r2SCAN predicts that K1 O2 Tl1 [P$\bar{3}$m1] has a volume of 16.0 Å³ per atom.
LDA predicts that CdSiF6 [R-3] (+2% biaxial strain in the (10-10) plane) has a volume of 11.6 Å³ per atom.
r2SCAN+D3(BJ) predicts that Ca2 Cl1 H3 [P$\bar{3}$m1] has a volume of 13.7 Å³ per atom.
PET-OMAD-S (machine-learned potential) predicts that delafossite CuGaO$_{2}$ has a volume of 10.9 Å³ per atom. Experiment gives it a volume of 11.32 Å³/atom (diffraction).